Calculations on tetragonal MoSnS$_4$ (No. 82) with DFT-r2SCAN yield a calculated band gap of 0.21 eV.
With DFT-HSE06, we obtain for monoclinic Zn$_2$Y$_2$Cu$_2$As$_3$P (No. 8) (-1% biaxial strain parallel to (001)) a calculated band gap of 0.38 eV.
Calculations on monoclinic Li$_2$TeS (No. 8) with DFT-HSE06 yield a calculated band gap of 1.39 eV.
With HISS, we obtain for Ti6Cd2Cu (Fmmm) a calculated band gap of 0.00 eV.
With HISS, we obtain for InPS3Se (P1) (+3% uniaxial strain along [001]) a calculated band gap of 3.59 eV.
With vdW-DF2, we obtain for LaNiAl (C2/m) a calculated band gap of 0.00 eV. When LaNiAl (phase not stated) is measured, the band gap is 0 eV (a metal, no gap).
With DFT (LDA), we obtain for rock-salt NaBr (Fm-3m) a calculated band gap of 4.07 eV. When it is measured, the band gap is 7.5 eV (NaCl structure).
Calculations on trigonal LaGeTaO$_6$ (No. 163) with DD-r²SCANH yield a calculated band gap of 6.34 eV.
Calculations on GeSe (I4/m) with DSH+SOC yield a calculated band gap of 1.60 eV. Measurements on GeSe (orthorhombic) find a band gap of 1.2 eV (approximate value).
Calculations on orthorhombic NbRuMo$_2$ (No. 44) with DFT-r2SCAN yield a calculated band gap of 0.00 eV.
With HSE06+D3(BJ), we obtain for triclinic Si$_3$GeTe$_4$I$_4$ (No. 1) (-1.5% biaxial strain parallel to (010)) a calculated band gap of 1.31 eV.
Calculations on delafossite AgAlO$_2$ (No. 166) with DFT-HSE06 yield a calculated band gap of 2.84 eV. When AgAlO2 (R-3m) is measured, the band gap is 3.2 eV (3-layer polytype, powder, diffuse reflectance).
With DFT (LDA), we obtain for tetragonal Mn$_4$Al$_3$Si (No. 123) (+1.5% biaxial strain parallel to (001)) a calculated band gap of 0.00 eV.
Calculations on tetragonal SnSe$_2$ (No. 122) with DFT-HSE06 yield a calculated band gap of 2.21 eV. Experiment gives SnSe2 (phase not stated) a band gap of 1.0 eV (indirect, bulk).
Calculations on tetragonal HfZr$_4$ (No. 87) with DFT (LDA) yield a calculated band gap of 0.00 eV.
Calculations on trigonal LaH$_2$I (No. 164) ([11$\bar{2}$0]–[0001] shear strain: +1.8%) with DD-r²SCANH yield a calculated band gap of 3.66 eV.
With DFT-HSE06, we obtain for tetragonal HfPtPdCu (No. 119) a calculated band gap of 0.00 eV.
Calculations on hexagonal CsYS$_2$ (No. 194) with DFT-HSE06 yield a calculated band gap of 3.13 eV.
With DFT-HSE06, we obtain for orthorhombic BaAuAs$_2$ (No. 63) a calculated band gap of 0.00 eV.
Calculations on tetragonal B$_2$NAs (No. 115) (pressure: 2.5 GPa) with QSGW yield a calculated band gap of 1.00 eV.
Calculations on orthorhombic HOF (No. 19) with HLE17 yield a calculated band gap of 4.66 eV.
With DFT-HSE06, we obtain for orthorhombic SnS (No. 62) (uniaxial strain ε = +2.4% along [001]) a calculated band gap of 0.93 eV. As measured, unstrained SnS (alpha-SnS, orthorhombic Pnma) has a band gap of 1.05 eV.
Calculations on hexagonal Ni$_2$Ge (No. 194) (+2% biaxial strain parallel to (0001), zero out-of-plane strain) with MS-PBEl yield a calculated band gap of 0.00 eV.
With HSE06+D3(BJ), we obtain for monoclinic AsTe$_2$ (No. 12) a calculated band gap of 0.39 eV.
Calculations on hexagonal HfCu$_2$Al (No. 194) (lattice fixed to that of TiCu$_2$Al) with HISS yield a calculated band gap of 0.00 eV.
With DFT-HSE06, we obtain for rhombohedral La$_2$Sc$_3$In$_2$N$_7$ (No. 160) (lattice fixed to that of Y$_2$Sc$_3$In$_2$N$_7$) a calculated band gap of 1.21 eV.
Calculations on tetragonal CaRuNiGa$_2$ (No. 119) with HSEsol yield a calculated band gap of 0.00 eV.
Calculations on monoclinic Al$_3$InSi$_2$S$_2$ (No. 5) with DSH yield a calculated band gap of 1.94 eV.
With DFT-r2SCAN, we obtain for MoGeSi (Imm2) (on the lattice of TiGeSi) a calculated band gap of 0.00 eV.
Calculations on orthorhombic Ag$_2$HgSnS$_2$Se$_2$ (No. 42) (+1.2% biaxial strain parallel to (001)) with PBEsol0 yield a calculated band gap of 1.09 eV.
With DFT-HSE06, we obtain for hexagonal Ca$_3$AgAl$_3$Sn$_2$ (No. 189) a calculated band gap of 0.00 eV.
With HSE06+D3, we obtain for orthorhombic CSe$_2$ (No. 64) (pressure: 3 GPa) a calculated band gap of 2.21 eV.